[DFT-PBEsol] In2AlAs2Sb (Imm2), +1.2% biaxial strain in the (010) plane: length of lattice vector a = 4.351 Å, lattice parameter b = 4.296 Å, lattice constant c = 18.50 Å, mass density = 5.074 g/cm^3, mean nearest-neighbor separation = 2.613 Å, shortest Sb–neighbor distance in the first coordination shell = 2.651 Å
[WC] hexagonal BFeN2 (P-6m2): calculated energy band gap = 0.00 eV
[HSE06@PBE] ilmenite-type MgSnO3 (R-3), at 2.5 GPa: calculated direct band gap = 4.750 eV
[GLLB-SC] In2GaP3 (P3m1): CBM effective mass = 0.11 m_0
[DFT-PBE] orthorhombic F4MgPd (Cmmm): density of electronic states g(E) within roughly 0.2 eV on either side of the Fermi level = 0.889 states/eV per atom
[DFT-PBEsol] rhombohedral GaN5Sc2Y2 (R3m), under biaxial strain of -3% in the (0001) plane: calculated energy band gap = 0.19 eV
[DFT-PBE] bcc indium: atomic volume = 27.8 Å³ per atom [expt.: In (I4/mmm): volume 25.49 Å³/atom (diffraction)]
[SevenNet-l3i5 (machine-learned potential)] cubic AlTa4Te8 (F-43m): lowest zone-center optical phonon frequency (negative if imaginary) = 44.47 1/cm
[DFT-PBEsol] W5Ge4Si6 (Cm), -2% biaxial strain in the (001) plane: density of electronic states g(E) within roughly 0.4 eV on either side of the Fermi level = 0.178 states/eV per atom, ⟨σ∥⟩ (tension positive) = -11.29 GPa
[HSE06@PBE] monoclinic ordered Ge0.25Si0.75 (Cm), uniaxial strain ε = +0.75% along [100]: calculated energy band gap = 1.07 eV
[rev-vdW-DF2] ReAsF (P-6m2), at 1 GPa: atomic volume = 14.7 Å³ per atom
[DFT-PBEsol] hexagonal Li2MoO4Zr (P-6m2), under biaxial strain of +3% in the (0001) plane: density of electronic states g(E) within roughly 0.2 eV on either side of the Fermi level = 0.660 states/eV per atom, ΔE vs. the undeformed cell = 16.34 meV/atom
[DFT-HSE06] FeH2O2, sheet, -0.5% in-plane biaxial strain: maximum spin magnetic moment on a single atom = 3.504 μB
[DFT-PBEsol] spinel CdSe4Y2: calculated direct band gap = 0.492 eV
[DFT (LDA)] hexagonal B3InN4 (P-6m2): density of electronic states g(E) within roughly 0.2 eV on either side of the Fermi level = 0.072 states/eV per atom
[SevenNet-0 (machine-learned potential)] orthorhombic Ba3HfO9Zr2 (Cmmm), +3.6% shear deformation between [100] and [001]: ΔE vs. the undeformed cell = 5.160 meV/atom, tangential stress = 3.022 GPa
[DFT (LDA)] rhombohedral perovskite LAO (remark: doubtful: it includes the strain energy of another functional's geometry): formation energy from the elements = -3.71 eV/atom [expt.: formation enthalpy -3.7185 eV/atom (298 K)]
[DFT (LDA)] monoclinic Al3GaO8Zn2 (Cm) (remark: doubtful): orientationally averaged effective hole mass (harmonic average) = 1.517 m_0
[DFT-PBE] rhombohedral C3Fe17Y2 (R-3m) (remark: doubtful: it includes the strain energy of another functional's geometry): formation energy from the elements = -0.07 eV/atom
[DFT (LDA)] tetragonal BCuS2 (I-42d), +1% (001) biaxial strain, out-of-plane dimension fixed: ΔE vs. the undeformed cell = 2.569 meV/atom, ⟨σ∥⟩ (tension positive) = 2.977 GPa
[DFT (LDA)] rhombohedral S8Sn3Zr (R-3m): formation energy from the elements = -0.74 eV/atom
[PBE+D3(BJ)] cubic Ag3CuI4 (P-43m), under biaxial strain of +2.4% in the (110) plane: calculated direct band gap = 1.025 eV
[PET-OMat-S (machine-learned potential)] orthorhombic chromium arsenide (Pnma), under biaxial strain of -2.4% in the (100) plane: atomic volume = 14.8 Å³ per atom [expt.: unstrained CrAs (Pnma): volume 15.57 Å³/atom (diffraction)]
[DFT-PBEsol] hexagonal GeNi3Pd3Si2 (P-6), under biaxial strain of +2.4% in the (0001) plane: length of lattice vector a = 6.297 Å, lattice constant c = 3.338 Å, mass density = 9.040 g/cm^3, mean nearest-neighbor separation = 2.386 Å, shortest Si–neighbor distance in the first coordination shell = 2.313 Å, maximum distance from Si to its first-shell neighbors = 2.487 Å
[DFT-PBEsol] alpha-FeHO2, NM calculation: density of electronic states g(E) within roughly 0.4 eV on either side of the Fermi level = 0.742 states/eV per atom
[rev-vdW-DF2] trigonal C3Nb2Si3Sn2 (P3m1): formation energy from the elements = 0.40 eV/atom
[PET-OMAD-S (machine-learned potential)] GeSi3C3Sn (P3m1): lowest zone-center optical phonon frequency (negative if imaginary) = 63.82 1/cm
[DFT-HSE06] TiO2 (Fd-3m): calculated energy band gap = 4.87 eV [expt.: TiO2 (phase not stated): band gap 3.2 eV]
[DFT-r2SCAN] HfSiSe (P4/nmm), -2% biaxial strain in the (001) plane (remark: doubtful: it relaxed to a cell whose proportions differ from the given one's by over 8%): calculated direct band gap = 0.391 eV
[DFT-PBEsol] Co2NiSi6 (P-3m1), -1% biaxial strain in the (0001) plane: length of lattice vector a = 3.736 Å, lattice constant c = 9.261 Å, mass density = 5.119 g/cm^3, mean nearest-neighbor separation = 2.280 Å, shortest Si–neighbor distance in the first coordination shell = 2.266 Å, maximum distance from Si to its first-shell neighbors = 2.656 Å
[PET-OMat-S (machine-learned potential)] orthorhombic ordered Hf1.5Ti0.5N (Amm2), uniaxial strain ε = +1.2% along [001]: atomic volume = 14.8 Å³ per atom
[DFT-r2SCAN] rock-salt YS (Fm-3m): atomic volume = 21.1 Å³ per atom [expt.: volume 20.65 Å³/atom (diffraction)]